Calculated properties

crystal & symmetry & case & functional & result & observed \\
\hline
ZrSi2-type HfSi2 & - & +1% (010) biaxial strain & DFT (PBEsol) & average DOS within approximately ±0.2 eV of the Fermi level 0.243 states/eV per atom; total energy per atom referenced to zero strain 3.001 meV/atom; average of the two in-plane principal stresses (tension taken as positive) 2.966 GPa & - \\
Ba3GeO & Imma, #74 & - & HSEsol+SOC & calculated direct band gap 0.202 eV & Ba3GeO (Pnma): optical gap = 0.58 eV (at an unstated temperature, by diffuse reflectance, on a polycrystal) \\
tungsten nitride WN & Pnma, #62 & - & DFT (PBEsol) & average DOS within approximately ±0.2 eV of the Fermi level 0.399 states/eV per atom; E − E(Cm) 128.1 meV/atom & - \\
Li2ThGeSe4 & P2/m, #10 & - & HSE06 hybrid DFT & calculated band gap 1.56 eV & - \\